First-principles data

| Formula | Space group | System | Functional | Remark | Result | lab value |
|---|---|---|---|---|---|---|
| CdZn5S4Se2 | P3m1 | at the lattice parameters of MgZn5S4Se2 | DFT-r2SCAN | - | mean nearest-neighbor separation 2.360 Å; average Cd-site bond length (4 nearest neighbors) 2.546 Å | - |
| In4GaP4Sb | Imm2 | external pressure of 3 GPa | DFT-HSE06 | - | a 4.135 Å; b-axis lattice constant 4.136 Å; cell parameter along the c axis 29.41 Å; density 5.114 g/cm³; mean nearest-neighbor separation 2.509 Å; shortest Sb–X distance (X in the first shell) 2.719 Å | - |
| ordered Cd0.5Hg0.5S | R3m | external pressure of 4.5 GPa | PET-OMat-S (machine-learned potential) | - | average volume per atom 24.7 Å3/atom | - |
| CdHg3ZnSe5 | Imm2 | external pressure of 8 GPa | r²SCAN+SOC | - | calculated E_g (direct) 0.161 eV | - |
| LaZnSn2 | P4/nmm | at the lattice parameters of YZnSn2 | DFT-PBEsol | - | lowest zone-center optical phonon frequency (negative if imaginary) 68.27 1/cm | - |
| Zn2Si2P2SbAs | P1 | - | DFT-PBEsol | - | longitudinal sound speed in the polycrystalline material 5.606 km/s; polycrystalline transverse sound velocity 3.218 km/s; Θ_D (elastic) 384.6 K | - |
| AlB4N5 | R3m | - | GFN1-xTB (tight binding) | - | average volume per atom 6.9 Å3/atom | - |
| BaMgCdSb2 | F222 | - | DFT-PBEsol | - | average volume per atom 29.6 Å3/atom | - |
| SrZnO2 | Pnma | - | DFT (LDA) | - | average volume per atom 13.0 Å3/atom | volume 13.90 Å³/atom (diffraction) |
| Nb5Hf | C2/m | -1.5% uniaxial deformation along [100], cell otherwise fixed | DFT-r2SCAN | - | mean nearest-neighbor separation 2.799 Å; shortest Hf–X distance (X in the first shell) 2.932 Å; d_max from Hf to its first coordination shell 3.354 Å | - |
| V2H | C2/m | - | rev-vdW-DF2 | - | DOS within ~0.2 eV of E_F 0.738 states/eV per atom; average v_F 3.388 10⁵ m/s | - |
| Ba4PoTe3 | Pm-3m | +1.6% (001) biaxial strain | DFT-PBEsol | without LO-TO splitting | maximum zone-center phonon frequency (no LO-TO splitting) 102 1/cm | - |